We ran DFT-HSE06 on Na2ZnSiSe4 (I-4) (at 2 GPa) and found that its calculated minimum direct energy gap is 3.351 eV and its hole effective mass (harmonic mean over directions) is 0.533 m_e.
When HfTa₂CrC₃ (R3m) is calculated with PET-OMat-S (machine-learned potential), the GH is 126.6 GPa, the Hill Young's modulus EH is 320.9 GPa, the single-crystal elastic constant C11 is 456.7 GPa, the single-crystal elastic constant C12 is 140.4 GPa, the single-crystal elastic constant C13 is 140.8 GPa and the single-crystal elastic constant C33 is 333.1 GPa.
We ran DFT-PBEsol on Cu2In3Au2 (C2/m) and found that its lowest Γ-point phonon frequency excluding acoustic modes (imaginary reported as negative) is 49.41 cm-1.
We ran r2SCAN+SOC on Ti3MoC4 (R-3m) and found that its formation energy is -0.82 eV atom⁻¹.
When CoPtGa8 (Cmmm) (on the lattice of CoPtSn8) is calculated with DFT-PBEsol, the DOS near EF (about ±0.2 eV) is 0.634 states/eV per atom.
We ran SOGGA on C₄₆H₂₆Br₆N₈O₁₂ (P1̄) (at a pressure of 1 GPa) (remark: doubtful) and found that its effective mass of electrons is 5.57 m_e.
We ran HSE06+D3 on CH₄N₂S (P2₁/c) (at a pressure of 2 GPa) and found that its volume per atom is 10.6 Å^3/atom. Experiment gives CH4N2S (P21/c) at ambient pressure a volume of 11.88 Å³/atom (diffraction).
We ran DFT-HSE06 on Eu₂SnSeTe₂ (Imm2) and found that its calculated E_gap is 1.12 eV.
We ran DFT-PBEsol on Ag₅Al₄ (Immm) and found that its unit-cell parameter a is 3.846 Å, its length of lattice vector b is 8.673 Å, its cell parameter along the c axis is 8.703 Å, its ρ is 7.406 g/cc and its mean nearest-neighbor separation is 2.779 Å.
We ran MACE-MPA-0 (machine-learned potential) on SrAuO₂ (Cmmm) and found that its formation energy is -1.58 eV atom⁻¹.
When pilsenite (Bi₄Te₃) (R3̄m) is calculated with DFT-r2SCAN, the unit-cell parameter a is 4.468 Å, the cell parameter along the c axis is 43.71 Å, the ρ is 8.033 g/cc and the mean nearest-neighbor separation is 3.103 Å. In experiments on Bi4Te3 (R-3m), a = 4.451, c = 41.888 Å (rhombohedral natural superlattice of Bi2Te3 quintuple layers and Bi bilayers, hexagonal setting, quoted crystal structure determination) and the density is 8.45 g/cm³ (pilsenite).
We ran SevenNet-l3i5+D3(BJ) (machine-learned potential) on SiCl₄ (I4̄3m) and found that its volume per atom is 33.4 Å^3/atom.
We ran DFT-HSE06 on MgNi₂O₃ (C2/c) (remark: not the ground state) and found that its largest local spin magnetic moment μ_spin is 1.727 μB and its energy per atom referenced to the Immm atomic arrangement is 0.024 meV/atom.
When ordered Ag₂CdSi₀.₅Ge₀.₅S₄ (Pm) (+1% equibiaxial strain in (001)) is calculated with DFT-HSE06, the calculated minimum direct energy gap is 2.029 eV, the E(ε) − E(0) is 1.220 meV/atom and the average in-plane stress (tensile positive) is 0.828 GPa.
When Sr₅Ag (P4/mmm) is calculated with DFT-PBEsol, the formation energy is -0.07 eV atom⁻¹.
When Cs₂NaP (P6₃/mmc) (at the lattice parameters of Rb₂NaP) is calculated with DFT-r2SCAN, the single-crystal elastic constant C33 is 41.39 GPa, the single-crystal elastic constant C44 is 14.93 GPa, the ν (Hill average) is 0.302, the vL (polycrystal) is 3.266 km s⁻¹, the polycrystalline shear wave velocity is 1.740 km s⁻¹ and the Debye temperature ΘD from the average sound velocity is 178.8 K.